First-principles data

TiRhPtCu [Pmmm], at 1.5 GPa by HSE06 → atomic volume 14 A^3/atom
Cs3Rb2CuBiSb [R3m] by CHGNet 0.3.0 (machine-learned potential) → atomic volume 43 A^3/atom
Ti2Fe [I4/mmm] by r2SCAN → computed E_gap 0.0 eV
UAl3 [Pm-3m], +2.25% uniaxial strain along [001], other dimensions held by PBEsol (remark: not the ground state; doubtful) → avg. Fermi velocity vF 1.841 10⁵ m/s
CuAu-type InGaP2 by PBE0@PBE → computed min. direct gap 2.305 eV; vs observed: Ga0.5In0.5P (alloy, F-43m): band gap = 1.85 eV (direct)
RuIrCo [P3m1] by PET-OMat-S (machine-learned potential) → bulk modulus 244 GPa
KYbO2 [R-3m], on the lattice of RbYbO2 by SCAN+rVV10 → electron effective mass 0.43 mₑ
Cl (elemental chlorine) [Cmce] by DD-RSH-CAM → computed min. direct gap 6.620 eV
Mg4CdZnS6 [P2/m], at 8 GPa by DD-RSH-CAM → computed E_gap 3.1 eV
MnNi7 [I4/mmm], on the lattice of MnFe7 by PBEsol → electronic DOS in a window of about ±0.2 eV centered on the Fermi energy 1.737 states/eV per atom, spin polarization near the Fermi level -31.89 %, highest spin moment of any atom 3.174 μB
HfSiO4 (hafnium(IV) silicate) [F-43m] by GW (G₀W₀@PBE) → computed min. direct gap 7.060 eV
RbLiRhF6 [P312] by SevenNet-0 (machine-learned potential) (remark: without LO-TO splitting) → highest Γ-point phonon frequency 556 cm⁻¹
C9H7N3 [P-1] by rVV10 → atomic volume 10 A^3/atom; vs observed: volume = 10.68 Å³/atom (100 K, diffraction)
PdIn2F5 [P4/mmm] by vdW-DF-cx (remark: doubtful: it includes the strain energy of another functional's geometry) → ΔHf -1.6 eV per atom
ScMn2Ga4 [I4/mmm] by r2SCAN+rVV10 → atomic volume 15 A^3/atom
CrIr3 [Pm-3m], -0.75% uniaxial strain along [111] by PET-OMat-S (machine-learned potential) → E_strained − E_unstrained 1.503 meV/atom, uniaxial stress σ (positive in tension) -4.609 GPa